Computed values

GGA-PBE predicts that a 2D form of HfTiMoS₆ (lattice fixed to that of HfSnMoS₆) has a density of states within about 0.2 eV of the Fermi level of 0.488 states/eV per atom, a spin polarisation near the Fermi level of 99.76 % and a largest spin moment on one atom of 1.497 μB.
rev-vdW-DF2 predicts that Sn₂MgO₃ (P4/nmm, #129) has a volume of 17.6 Å³ per atom.
PET-OMat-S (machine-learned potential) predicts that MnFe₃Pd₂Co₂ (P4mm, #99) (remark: without LO-TO splitting) has a highest zone-center phonon frequency of 270 cm⁻¹.
SCAN predicts that InPbSi (P6₃/mmc, #194) has a density of states within about 0.2 eV of the Fermi level of 0.416 states/eV per atom.
HSE06@PBE gives a sheet of Mo3S4Se2 (-1% biaxial strain in its plane) a calculated smallest direct gap of 2.485 eV.
GW (G₀W₀@PBE) predicts that cubic rubidium tribromoplumbate has a calculated smallest direct gap of 2.457 eV.
rigid-ion Morse (force field) predicts that Sr3ZrTi2O9 (P-3m1) (-3% uniaxial strain along [0001]) has a volume of 12.6 Å³ per atom.
LDA predicts that MnP-type nickel monosilicide has a density of states within about 0.4 eV of the Fermi level of 0.266 states/eV per atom.
In the lab, unstrained RbNiCl3 (P63/mmc) shows an ordered moment of 1.2 μB (for Ni, neutron diffraction). HSE gives hexagonal perovskite rubidium nickel trichloride (biaxial ε_∥ = -3%, (0001) plane) a largest spin moment on one atom of 1.620 μB.
In the lab, K (Im-3m) shows a density of 0.862 g/cm³ (at STP). GGA-PBE predicts that K (Im-3m) has a density of 0.902 g/cm³.
GGA-PBE predicts that Ti₂NbVO₈ (Cmm2, #35) has a net magnetic moment of 0.17 μB per atom.
GLLB-SC gives CsKMgSe₂ (P4̄m2, #115) (under 4.5 GPa pressure) a mean electron effective mass of 0.48 electron masses.
GGA-PBEsol gives Hf₂ZrSiO₈ (I4̄m2, #119) (biaxial ε_∥ = +0.75%, (001) plane) (remark: doubtful) a hole mass (harmonic mean over directions) of 3.231 m_e.
PET-OMat-S (machine-learned potential) predicts that NbSiC₂ (P4̄m2, #115) has a volume of 12.5 Å³ per atom.
MEAM (force field) predicts that FeCo3 (Pm-3m) has a longitudinal speed of sound in a polycrystal of 6.171 km/s, a transverse speed of sound in a polycrystal of 3.141 km/s and an elastic Debye temperature of 466.5 K.
SevenNet-l3i5 (machine-learned potential) gives wurtzite ZnO (P63mc) (+1% uniaxial strain along [1-100]) an energy relative to the unstrained cell of 0.430 meV/atom and a uniaxial stress, positive in tension of 1.111 GPa.
Experiment gives unstrained GeO2 (rutile, P42/mnm) a band gap of 4.68 eV. GW (G₀W₀@PBE) predicts that argutite (germanium(IV) oxide) (biaxial ε_∥ = -2%, (001) plane) has a calculated band gap of 3.36 eV.
GGA-PBEsol predicts that KLaCrO₄ (Cmmm, #65) (Amm2-ordered, unlike-pair fraction 67%) has a net magnetic moment of 0.29 μB per atom.
RPBE gives NiPtCu₆ (Fm3̄m, #225) a density of states at the Fermi level of 0.506 states/eV per atom.
GFN1-xTB (tight binding) gives ZrSi₅N₈ (I4̄, #82) a lowest optical phonon at the zone centre (negative if imaginary) of 108.8 cm⁻¹.
GGA-PBE predicts that CuIn₄ (I4/mmm, #139) (+1.5% strain applied along the [100] axis) has a volume of 23.7 Å³ per atom.
GGA-PBE gives ordered Hf₁.₅Zr₁.₅N₂ (C2/m, #12) (+3% strain applied along the [001] axis) a longest distance from Zr to its first shell of neighbours of 2.336 Å and a mean transverse strain of -0.659 %.
GGA-PBE gives ScAlN2 (P3m1) (at 6 GPa) a calculated smallest direct gap of 3.249 eV.
GGA-PBE gives FeTaS₄ (Cmmm, #65) (biaxial ε_∥ = +1%, (001) plane) a longest distance from S to its first shell of neighbours of 2.503 Å and a strain normal to the (001) plane of -0.503 %.
LDA gives In₅ScN₆ (Cm, #8) a calculated band gap of 0.44 eV.
GGA-PBE gives Ga₃Al₄P₄As₃ (Cm, #8) (lattice fixed to that of In₃Al₄P₄As₃) a mean electron effective mass of 0.06 electron masses.
PET-OMAD-S+D3(BJ) (machine-learned potential) predicts that Hg₂ZnTe₃ (Imm2, #44) has a bulk modulus of 48 GPa.
Experimentally, SiC (4H, P63mc) at ambient pressure has a band gap of 3.26 eV (indirect). HSE06@PBE gives 4H-SiC (P63mc) (at 7.5 GPa) a calculated band gap of 3.19 eV.
GGA-PBEsol predicts that Cu₂BiS₃ (P2₁/c, #14) (+1.5% strain along [100], no Poisson relaxation) has a calculated band gap of 0.00 eV.
Measurements on RuSe2 (Pa-3) find a formation enthalpy of -170.55 kJ/mol. SevenNet-l3i5 (machine-learned potential) predicts that ruthenium diselenide (Pa3̄, #205) has a formation energy of -0.42 eV per atom.
GGA-PBEsol gives ScYAlN₃ (P3m1, #156) a volume of 14.1 Å³ per atom.
r²SCAN gives HfSnO₄ (P4/nbm, #125) (remark: doubtful) a hole mass (harmonic mean over directions) of 1.813 m_e.